DFT results

Compound & Space group & System & observed & Theory & Computed band-gap energy [eV] \\
\hline
rhombohedral GaS & R$\bar{3}$m, No. 166 & freestanding sheet, 2 layers thick & GaS (3-layer polytype, R-3m): band gap 2.55 eV (film, room-temperature photoluminescence) & r2SCAN+D3(BJ) & 2.48 \\
zinc-blende InP & - & - & band gap 1.35 eV (cubic (-43m)) & HSE06 & 1.38 \\
orthorhombic Ba$_2$YInSe$_5$ & Cmc2$_1$, No. 36 & - & band gap 2.31 eV (powder, diffuse reflectance) & PBEsol & 1.06 \\
monoclinic PtPdSe$_2$S$_2$ & P2$_1$/c, No. 14 & - & - & HSE06@PBE & 1.07 \\